DFT results

CsPrHgSe3 in Cmcm / HSEsol / V/N: 32.3 Å^3/atom [lab value: volume = 31.99 Å³/atom (153 K, diffraction)]
cubic VW3 in Fm-3m, No. 225 / r2SCAN / V/N: 15.2 Å^3/atom
K2V3O8 in P4bm / r²SCAN+U, with HSE06's ε∞ / highest zone-centre phonon wavenumber with the longitudinal-optical (LO) correction: 1050 cm^-1 / birefringence in the static limit: 0.93
monoclinic Tl2Ti2O7 in C2/m, No. 12 / DD-r²SCANH with spin-orbit coupling / difference between the lowest direct and fundamental band gaps (E_dir − E_g) in DD-r2SCANH: 0.09 eV
CdCN2 in R-3m / HSE06 / theoretical direct band gap: 3.68 eV / ρ: 4.75 g/cc / decomposition energy ΔE_d (compound minus competing phases): 99 meV per atom
mu-phase Ta7Fe6(11-20) / r2SCAN / surface formation energy: 2.89 J/m^2
trigonal Gd3As2Te in P-3m1, No. 164, temperature: 300, mass of: As, mass: 127.6 / Boltzmann equation in r²SCAN, with As's mass set to 127.6 (remark: without scattering by electrons or spins; metallic, and in good metals electrons carry most of the heat; the lattice part leaves out scattering by electrons, so may be too high) / r2SCAN lattice thermal conductivity κ_lat in the b direction at 300 K from the Boltzmann transport equation with one element's mass altered: 12.58 W/(m·K) / κ_ph ∥ c (300 K, phonon BTE, DFT-r2SCAN, modified mass for one element): 10.63 W/(m·K)
L10 PdAu in P4/mmm / Meep, on r²SCAN / wire-grid extinction ratio (ER) at λ = 193 nm: 15.1 dB / 193 nm transmittance as a wire-grid polarizer: 25 %
ZrSnO4 in P2/c, temperature: 300 / Boltzmann equation in r²SCAN / directionally averaged lattice contribution to the thermal conductivity at 300 K (DFT, r2SCAN): 12.41 W/(m·K) / lowest directional κ_L at 300 K (r2SCAN, phonon BTE): 10.02 W/(m·K) / r2SCAN Boltzmann-transport lattice thermal conductivity anisotropy (highest/lowest direction) at 300 K: 1.41 / r2SCAN BTE mode-averaged phonon linewidth normalized by frequency at 300 K: 1.35 % / relative coherence contribution to the lattice thermal conductivity at 300 K (BTE, r2SCAN): 3.08 %
rhombohedral Li3Cd2In3 in R3m, No. 160 / r2SCAN / ρ: 5.96 g/cc / decomposition energy ΔE_d (compound minus competing phases): 60 meV per atom / cohesive energy: 2.00 eV atom⁻¹ / electronic density of states at the Fermi level N(E_F): 0.25 per eV per atom
tetragonal CeOs2Si2 in I4/mmm, No. 139 / r2SCAN / bulk modulus B: 154 GPa
hexagonal Mg3Sn in P63/mmc, No. 194 / r²SCAN, for the best-conducting or the mean polarisation / lowest plasmon energy (best-conducting or mean polarization): 12.52 eV